Computed values

Compound, Symmetry, Case, experimental value, Theory, Result
Ca2Ga2O5, Ima2, Zn substituting for Ga (ZnGa), -, "the study of a defect (r2SCAN, against HSE06's band edges, with one trapped carrier's self-interaction removed)", "defect's formation energy in mid-gap, under the growth that favours it 0.22 eV; defect's formation energy in mid-gap on its cheapest site, under the growth that favours it 0.04 eV"
BiInTe, Pnma, (001) surface, -, "HSE06, as a correction to r2SCAN+rVV10", ionisation energy by HSE06 5.13 eV; electron affinity by HSE06 at the most stable face 4.17 eV
Ag2CdSiTe4, I-4, -, -, HSE06, computed least direct gap 1.48 eV; computed band gap with spin-orbit coupling 1.23 eV
perovskite O3PbRu, Pnma, -, -, r2SCAN, density 9.56 g/cm³; energy above competing phases 103 meV/atom; cohesive energy 4.66 eV/atom; states at Fermi level 0.27 per eV per atom
O9Sc4V2, P-3c1, -, -, "r2SCAN (on a learned potential's structures, which DFT didn't relax again where its forces were small, with any size correction from that potential's own relaxations)", migration barrier for O by vacancies along the easiest path 0.82 eV
scandium oxybromide, Pmmn, -, "volume 20.36 Å³/atom (293 K, diffraction)", r2SCAN+rVV10, volume 20.1 Å³ per atom
Mo3Ta5, P4/mmm, -, -, r2SCAN, "spin polarisation of the current, negative for the minority spin 0.00 %; lowest plasma frequency of any direction 5.44 eV; highest plasma frequency of any direction 7.34 eV; resistivity times mean free path 7.0 10⁻¹⁶ Ω m²; resistivity times mean free path, along the best axis 5.8 10⁻¹⁶ Ω m²; resistivity times mean free path, along the worst axis 11.7 10⁻¹⁶ Ω m²"
Pd3S2Sb2, C2/m, -, -, r2SCAN, net magnetic moment 0.00 μB per atom
AlMg4, Immm, (001) facet, -, r2SCAN+rVV10, surface energy 0.87 J/m²
uranium nitride, R-3m, "neutral N vacancy (VN), nitrogen chemical potential at its upper limit", -, r2SCAN, formation energy 4.53 eV
Na2O7Se2, P-1, -, -, HSE06, computed band gap 5.13 eV
Mg3WO6, R-3, -, -, HSE06, bulk modulus in HSE06 145 GPa; shear modulus in HSE06 71 GPa; Young's modulus in HSE06 183 GPa
C17Mo18OV18, P3m1, spin-unpolarized, -, r2SCAN, formation energy -0.38 eV per atom
AuNiZr, Pnma, "(001) facet, spin-unpolarized", -, r2SCAN, surface energy 1.84 J/m²
ThCr2Si2-type Co2LaSi2, -, -, -, r2SCAN, density 6.41 g/cm³; energy above competing phases -68 meV/atom; cohesive energy 5.19 eV/atom; states at Fermi level 0.58 per eV per atom
half-Heusler BiPtSc, -, -, -, r2SCAN+rVV10, net magnetic moment 0.00 μB per atom
SrZn2As2, Pnma, (103) surface, -, r2SCAN, surface energy 0.66 J/m²
Ge64Pd, R-3m, (10-11) facet, -, r2SCAN, surface energy 1.03 J/m²
BiBr4Li, C2/m, -, -, r2SCAN+rVV10, formation energy -1.10 eV per atom
Cd3P3Pr, P63/mmc, -, -, r2SCAN+rVV10, formation energy -0.62 eV per atom
zinc thioaluminate, I-4, (100) facet, -, r2SCAN, surface energy 0.69 J/m²
AlF7MgNa2, Imma, -, -, r2SCAN+rVV10, formation energy -3.61 eV per atom
B4Ir5Th2, Fmmm, (010) facet, -, RPBE, adsorption energy of whole N2 in RPBE -0.87 eV
Ca2Cu, Pnma, -, -, rev-vdW-DF2, formation energy -0.14 eV per atom
GaMg6Sn2, Immm, -, -, OFR2, volume 24.1 Å³ per atom
Ba3Sn13O16, P-6, no spin, -, r2SCANh, volume 19.0 Å³ per atom
C4Hf4N4Zr3, C2/m, spin-unpolarized, -, r2SCAN, density 9.38 g/cm³; cohesive energy 7.36 eV/atom; states at Fermi level 0.312 per eV per atom
gamma-Ba4O9Ta2, P63/m, -, -, HSE06, computed band gap 5.59 eV
Ga2O7Sn2, P21/c, -, -, DD-r2SCANH with spin-orbit coupling, excess of the least direct gap over the band gap by DD-r2SCANH 0.12 eV
potassium diselenide, P-62m, -, -, r2SCAN+rVV10, density 2.90 g/cm³; energy above competing phases -20 meV/atom; cohesive energy 2.92 eV/atom
MoO12Sm6, R-3, -, -, r2SCAN, volume 14.5 Å³ per atom
Ge2IrPu, Immm, -, -, r2SCAN, bulk modulus 124 GPa